* 1T-NbTe2 [#164]: rev-vdW-DF2 (remark: without LO-TO splitting) highest zone-center phonon 251 cm-1 [lab value: NbTe2 (monoclinic distorted 1T, C2/m): highest zone-centre phonon 254.1 cm⁻¹ (Raman spectroscopy)]
* InAlPI [#99]: LDA formation energy -0.1 eV/atom
* TiO2 [#137]: r2SCAN0 computed band gap 5.1 eV [lab value: TiO2 (anatase, I41/amd): band gap 3.2 eV (bulk value)]
* orthorhombic La2TiO5, +2% (001) biaxial strain: PBEsol electron effective mass 2.21 m_e
* Ga3TeS2, freestanding sheet, +3% in-plane uniaxial strain perpendicular to the shortest lattice vector: PBEsol electron affinity 4.2 eV
* CdVO2Se [P4/mmm]: PBEsol volume 15 Å³/atom
* SnMoS4 [#187]: LDA volume 19 Å³/atom
* MnCr2O4 [I41md]: LDA magnetic moment 0.0 μB/atom [lab value: MnCr2O4 (spinel, Fd-3m): saturation moment per atom 0.166 μB (0 K)]
* WTeS6 [#123]: PET-MAD-S 1.6 (machine-learned potential) shear modulus (Hill average) 18.99 GPa, Young's modulus (Hill average) 50.92 GPa, elastic constant C11 181.1 GPa, elastic constant C12 18.83 GPa, elastic constant C13 10.04 GPa, elastic constant C33 79.08 GPa
* W3MoSi8 [#12], -1.5% uniaxial strain parallel to [100]: PBE density of states within about 0.4 eV of the Fermi level 0.126 states/eV per atom
* alpha-GeTe [#160]: PBE volume 28 Å³/atom [lab value: GeTe (Fm-3m): volume 27.16 Å³/atom (diffraction)]
* InSb [#216], lattice fixed to that of GaSb: PBE+D3 computed smallest direct gap 0.688 eV [lab value: unstrained InSb (zincblende, F-43m): band gap 0.17 eV (300 K)]